| Crystal | Space group | System | Method | Remark | Highest-frequency Γ mode without LO–TO splitting [1/cm] | lab value |
|---|---|---|---|---|---|---|
| CsAg2Cl3 | Immm | - | WC | without LO-TO splitting | 231 | - |
| 4H-Ge | P63/mmc | -0.8% uniaxial strain along [11-20] | DFT (PBEsol) | without LO-TO splitting | 289 | unstrained Ge (Fd-3m): highest zone-centre phonon = 301 cm⁻¹ (Raman spectroscopy) |
| 1:2 ordered perovskite barium calcium tantalate | - | +1.5% shear strain between [1-100] and [11-20] | DFT (r2SCAN) | without LO-TO splitting | 827 | - |
| rhombohedral Cr-Mo-Ru compound CrMo$_3$Ru$_2$ | R$\bar{3}$m | +2.4% biaxial strain in the (11-20) plane, other dimensions held | DFT (PBEsol) | without LO-TO splitting | 364 | - |
| full-Heusler Fe$_2$GaV | - | -2.25% biaxial strain in the (001) plane, other dimensions held | DFT (PBEsol) | without LO-TO splitting | 335 | - |
| trigonal copper zirconium phosphide Cu$_2$ZrP$_2$ | P$\bar{3}$m1 | on the lattice of Cu2ZrAs2 | DFT (PBEsol) | without LO-TO splitting | 295 | - |
| Zr4AgSnC2 | P-6m2 | - | MACE-MPA-0 (machine-learned potential) | without LO-TO splitting | 464 | - |
| infinite-layer SrCuO2 | P4/mmm | +6.75% shear strain between [110] and [001] | hybrid DFT (HSE06) | without LO-TO splitting | 510 | unstrained SrCuO2 (Cmcm): highest zone-centre phonon = 580 cm⁻¹ (single crystal, polarized far-infrared reflectivity fit) |
| tetragonal Mg$_5$S$_4$Te | I$\bar{4}$m2 | +1.5% biaxial strain in the (001) plane | DFT (PBEsol) | without LO-TO splitting | 368 | - |
| chalcopyrite MgSb$_2$Si | - | - | PET-OMAD-S (machine-learned potential) | without LO-TO splitting | 334 | - |
| tetragonal zirconium titanium boride ZrTi$_2$B$_2$ | I4/mmm | - | SevenNet-0 (machine-learned potential) | without LO-TO splitting | 902 | - |
| orthorhombic niobium boride Nb$_3$B$_4$ | Immm | - | DFT (r2SCAN) | without LO-TO splitting | 744 | - |
| cubic barium strontium iron carbide BaSrFe$_2$C$_6$ | Fm$\bar{3}$m | on the lattice of BaSrFe2O6 | DFT (PBEsol) | without LO-TO splitting | 716 | - |
| monoclinic B$_3$Ca$_5$FO$_9$ | Cm | at 4 GPa | DFT (r2SCAN) | without LO-TO splitting | 1371 | - |
| orthorhombic Al$_4$AsBi$_3$ | Pmm2 | - | MACE-MPA-0 (machine-learned potential) | without LO-TO splitting | 285 | - |
| rhombohedral Al$_2$AsIn$_2$P$_3$ | R3m | -1.5% biaxial strain in the (0001) plane | hybrid DFT (HSE06) | without LO-TO splitting | 449 | - |
| rhombohedral GeSe (germanium selenide) | R$\bar{3}$m | - | rVV10 | without LO-TO splitting | 240 | GeSe (gamma, hexagonal layered, P63mc): highest zone-centre phonon = 269 cm⁻¹ (Raman spectroscopy) |
| trigonal hafnium zirconium bismuth phosphide Hf$_3$ZrBi$_2$P$_2$ | P3m1 | - | DFT (PBEsol) | without LO-TO splitting | 389 | - |
| orthorhombic Mo-Pt-Rh compound Mo$_4$Pt$_3$Rh | Cmm2 | - | DFT (PBEsol) | without LO-TO splitting | 240 | - |
| orthorhombic rubidium gold chloride Rb$_3$AuCl$_2$ | Immm | - | DFT (r2SCAN) | without LO-TO splitting | 125 | - |
| tetragonal Rh-Fe-Al compound Rh$_2$FeAl | P4/mmm | - | hybrid DFT (HSE06) | without LO-TO splitting | 312 | - |
| tetragonal tungsten niobium silicide W$_3$NbSi$_8$ | P4/mmm | - | PET-OMAD-S (machine-learned potential) | without LO-TO splitting | 423 | - |
| tetragonal Hf-V-Mo compound HfV$_4$Mo$_3$ | P4/mmm | - | PET-OMat-S (machine-learned potential) | without LO-TO splitting | 264 | - |
| tetragonal lead mercury zinc sulfide Pb$_2$Hg$_2$ZnS$_5$ | I$\bar{4}$m2 | on the lattice of Cd2Hg2ZnS5 | MACE-MPA-0 (machine-learned potential) | without LO-TO splitting | 330 | - |
| tetragonal beryllium mercury telluride BeHg$_3$Te$_4$ | P$\bar{4}$m2 | - | PET-MAD-S 1.6 (machine-learned potential) | without LO-TO splitting | 406 | - |
| tetragonal Al$_4$As$_4$GaSb | I$\bar{4}$m2 | - | DFT (r2SCAN) | without LO-TO splitting | 383 | - |
| monoclinic Al$_3$As$_3$Ga$_2$Sb$_2$ | Cm | +0.5% biaxial strain in the (001) plane | hybrid DFT (HSE06) | without LO-TO splitting | 355 | - |
| tetragonal V-Cu-Ga compound V$_2$CuGa | P4/mmm | - | DFT (PBEsol) | without LO-TO splitting | 298 | - |
| hexagonal zirconium aluminum carbide Zr$_2$AlC | P6$_3$/mmc | on the lattice of Nb2AlC | DFT (PBEsol) | without LO-TO splitting | 672 | - |
| monoclinic BaN$_2$ (barium pernitride) | C2/c | on the lattice of RaN2 | DFT (PBEsol) | without LO-TO splitting | 1585 | - |
| wolframite-type gallium tantalate | - | +2.4% biaxial strain in the (001) plane | B3LYP | without LO-TO splitting | 805 | - |
| trigonal sodium calcium lanthanum bromide NaCaLaBr$_6$ | P3 | -1.5% biaxial strain in the (11-20) plane | DFT (r2SCAN) | without LO-TO splitting | 153 | - |